DFT results

With DFT (PBE), we obtain for K2As2SnS6 in P-3 (-1.5% uniaxial strain along [11-20]) a theoretical band-gap energy of 0.98 eV. Experiment gives K2As2SnS6 (P-3) an optical gap of 1.89 eV (at an unstated temperature, by diffuse reflectance, on a powder).